Simulation summary

At the PET-MAD-S 1.6 (machine-learned potential) level, AlB2-type TaB2 (space group P6/mmm) shows a volume of 9.1 Å³ per atom. In the lab, TaB2 (P6/mmm) shows a volume of 8.81 Å³/atom (diffraction).
At the OFR2 level, SrN6 (space group P21/m) shows a volume of 14.0 Å³ per atom.
At the r²SCAN-L level, hcp Co (space group P63/mmc) shows a volume of 10.6 Å³ per atom. Experiment gives it a volume of 11.08 Å³/atom (diffraction).
According to r²SCAN, YGa (space group Cmcm) has a longest distance from Ga to its first shell of neighbours of 2.601 Å.
At the PBEsol level, PtAl2 (space group I4/mmm) shows a volume of 14.9 Å³ per atom. Experimentally, PtAl2 (Fm-3m) has a volume of 17.20 Å³/atom (diffraction).
At the PET-OMAD-S (machine-learned potential) level, scheelite-type NaO4I (space group I41/a) (-0.5% biaxial strain in the (001) plane) shows an energy relative to the unstrained cell of 0.127 meV/atom and a mean in-plane stress, positive in tension of -0.289 GPa.
At the PBEsol level, CuAl6 (space group I4/mmm) (-0.75% equibiaxial strain in (001)) shows a density of states within about 0.2 eV of the Fermi level of 0.363 states/eV per atom, an energy relative to the unstrained cell of 0.605 meV/atom and a mean in-plane stress, positive in tension of -0.927 GPa.
At the PBEsol level, Li2AgAsI6 (space group R-3) shows a hole mass (harmonic mean over directions) of 0.508 m_e, a shear modulus (Hill average) of 10.56 GPa, a Young's modulus (Hill average) of 27.28 GPa, an elastic constant C11 of 38.63 GPa and an elastic constant C12 of 13.77 GPa.
At the GAM level, Ni3Fe (space group Pmmn) (ε_biax = -3% in the (001) plane, all other strains zero) shows a magnetic moment of 1.17 μB per atom. Experimentally, unstrained Ni3Fe (Cu3Au type, Pm-3m) has a saturation moment per atom of 1.2 μB (0 K, ordered state).
According to rSCAN, SnGe3C6 (space group R3m) (remark: doubtful: it includes the strain energy of another functional's geometry) has a formation energy of 1.07 eV per atom.
At the r²SCAN+D4 level, C6H3Cl2NO2 (space group P21/m) (external pressure of 4 GPa) (remark: doubtful) shows a hole mass (harmonic mean over directions) of 3.370 m_e.
At the r²SCAN0 level, Y4Hf3Si3O18 (space group Cm) shows a calculated smallest direct gap of 6.764 eV.